First-principles data

Q: What does HSE06 give for tetragonal LaIrGe3 in I4mm?
A: The volume is 19.8 Å³ per atom.

Experiment gives unstrained HfO2 (P21/c) a volume of 11.53 Å³/atom (diffraction).
Q: What does TM give for rutile hafnia (+1% biaxial strain parallel to (001))?
A: The volume is 12.6 Å³ per atom.

In the lab, AgAlO2 (P63/mmc) shows a volume of 11.09 Å³/atom (diffraction).
Task: estimate the r2SCAN result for alpha-silver aluminum oxide.
Answer: volume 11.0 Å³ per atom

Q: What does r2SCAN give for orthorhombic scandium arsenate in Cmmm?
A: The volume is 10.6 Å³ per atom.

Q: What does HSE06 give for tetragonal SrIn4 in I4/mmm?
A: The volume is 29.5 Å³ per atom.

Q: What does PBEsol give for TaMoPd2 in Cmmm?
A: The volume is 15.2 Å³ per atom.

Task: estimate the HSE06 result for orthorhombic MnPt5 in Cmmm.
Answer: volume 15.1 Å³ per atom

Q: What does r²SCAN+SOC give for rhombohedral TiMoCN in R-3m?
A: The volume is 10.0 Å³ per atom.

Task: estimate the PET-OMat-S+D3(BJ) (machine-learned potential) result for trigonal RbLiSnCl6 in P312 (-1.6% biaxial strain parallel to (0001)).
Answer: volume 28.9 Å³ per atom

Q: What does PET-OMat-S (machine-learned potential) give for tetragonal lithium aluminum telluride in I-42d?
A: The volume is 30.7 Å³ per atom.

Q: What does rVV10 give for As4Se3Te3 in Cm (-3% biaxial strain in the (100) plane)?
A: The volume is 26.3 Å³ per atom.

Task: estimate the HSE06 result for Ga2Al3BN2As4 in Cm.
Answer: volume 17.3 Å³ per atom